{"formula": "Li₃Rh₂Bi₂ (0001)", "sg": "R3̄m", "xc": "RPBE", "E_ads of OH (RPBE) [eV]": -1.21}
{"formula": "MnFe₂Co₃", "sg": "P4/mmm", "xc": "DFT (r2SCAN)", "r.m.s. velocity on the Fermi surface [10⁵ m/s]": 8.26, "Drude plasma frequency for E ∥ a [eV]": 4.57, "b-axis plasma frequency [eV]": 4.57, "ħω_p,c [eV]": 5.04}
{"formula": "3R delafossite YCuO₂ (011̄2)", "xc": "r2SCAN+rVV10", "ionization potential [eV]": 4.61}
{"formula": "alpha-copper gallium oxide", "observed": "CuGaO2 (Pna21): optical gap = 1.47 eV (at an unstated temperature, by diffuse reflectance, on a powder)", "xc": "hybrid DFT (HSE06)", "calculated Eg^dir [eV]": 3.84}
{"formula": "Er₂Mo₂C₃ (201̄)", "sg": "C2/m", "xc": "DFT (r2SCAN)", "E_vac − EF [eV]": 2.65}
{"formula": "Th₄Ge₃Se", "sg": "I4/mmm", "xc": "r2SCAN+rVV10", "incompressibility [GPa]": 97}
{"formula": "CrZr₃₁N₃₂", "sg": "Pm3̄m", "case": "without spin polarization", "xc": "DFT (r2SCAN)", "mean atomic volume [Å3/atom]": 12.0}
{"formula": "Fe11Si5", "sg": "I4/mmm", "xc": "DFT (r2SCAN)", "formation enthalpy [eV/atom]": -0.17}
{"formula": "PbTiO₄", "sg": "Cmmm", "xc": "hybrid DFT (HSE06)", "magnetic moment [Bohr magnetons per atom]": 0.00}
{"formula": "Sc₂RhGa₈ (113)", "sg": "P4/mmm", "xc": "RPBE", "N adsorption energy (RPBE) [eV]": -0.08}
{"formula": "Al₈SbAs₇", "sg": "F4̄3m", "xc": "a search for surface states (r2SCAN)", "calculated energy gap at the crystal face [eV]": 1.13}
{"formula": "Rb₇Na₄Ce₄SnF₂₄", "sg": "P1", "xc": "r2SCAN+U", "mean atomic volume [Å3/atom]": 18.4}
{"formula": "YIrGe₂", "sg": "Immm", "xc": "DFT (r2SCAN)", "incompressibility [GPa]": 134}
{"formula": "HfPt₈ (211)", "sg": "I4/mmm", "xc": "DFT (r2SCAN)", "E_surf [J/m²]": 2.11}
{"formula": "1T-VS2", "sg": "P-3m1", "xc": "r2SCAN+rVV10", "remark": "the magnetic order is undecided", "largest local moment [μB]": 1.05, "μ0M [T]": 0.22, "Fermi-level spin polarization magnitude [%]": 70, "energy of the lowest non-ferromagnetic order relative to the ferromagnetic state [meV per magnetic atom]": 3}
{"formula": "KMg4(PO4)3", "sg": "Pnnm", "xc": "DFT (r2SCAN)", "magnetic moment [Bohr magnetons per atom]": 0.00}
{"formula": "åkermanite (dicalcium magnesium disilicate)", "observed": "optical gap = 7.0 eV (roughly, between 10 K and room temperature, from the excitation spectra of Eu²⁺)", "xc": "hybrid DFT (HSE06)", "calculated energy gap [eV]": 6.28}
{"formula": "corundum-type cobalt(III) oxide", "case": "without spin polarization", "xc": "DFT (r2SCAN)", "formation enthalpy [eV/atom]": -1.32}
{"formula": "In₄AsP₃", "sg": "Amm2", "xc": "the study of doping limits (r2SCAN+rVV10, against HSE06's band edges)", "depth of the n-type pinning level below the bottom of the conduction band [eV]": -0.88, "p-type doping limit relative to the valence band maximum [eV]": -0.55}
{"formula": "TbY₂Ni (021)", "sg": "Pnma", "xc": "DFT (r2SCAN)", "E_surf [J/m²]": 1.13}
{"formula": "Mn₆BP (201̄)", "sg": "C2", "xc": "RPBE", "remark": "on (20−1), next to B and Mn", "RPBE dissociative adsorption energy of N₂ (adjacent fragments) [eV]": -0.47}
{"formula": "SrCdAl₃ (100)", "sg": "I4mm", "xc": "DFT (r2SCAN)", "E_vac − EF [eV]": 3.64}
{"formula": "BiCuO2", "sg": "P21/m", "case": "(001) surface", "xc": "r2SCAN+rVV10", "electron affinity at the semilocal level [eV]": 3.56, "depth of the valence band maximum below the vacuum level in semilocal DFT [eV]": 4.52}
{"formula": "Cs₂SiB₄O₉", "sg": "C2", "xc": "DFT (r2SCAN)", "formation enthalpy [eV/atom]": -2.67}